rokühnite (FeCl2·2H2O): calculated and measured properties

### Curie-Weiss temperature
| source | value | notes |
|---|---|---|
| lab | 5 K | along perpendicular to alpha axis (alpha in ac plane, 32° from c) |
| lab | 12 K | along alpha axis (in ac plane, 32° from c) |
| r²SCAN+U+rVV10 | 1.9 K | calculated |

### Néel temperature
| source | value | notes |
|---|---|---|
| lab | 23 K | - |
| r²SCAN+U+rVV10 | 12 K | calculated |

### Formation energy
| source | value | notes |
|---|---|---|
| lab | -953.1 kJ/mol for FeCl2(H2O)2, or -1.098 eV/atom | formation enthalpy, 298 K |
| lab | -956.5 kJ/mol for FeCl2(H2O)2, or -1.101 eV/atom | formation enthalpy, monoclinic, 298 K |
| lab | -955 kJ/mol for FeCl2(H2O)2, or -1.1 eV/atom | formation enthalpy, 298 K |
| r²SCAN+rVV10 | -1.121 eV/atom | calculated |
| r²SCAN+U+rVV10 | -1.16 eV/atom | calculated |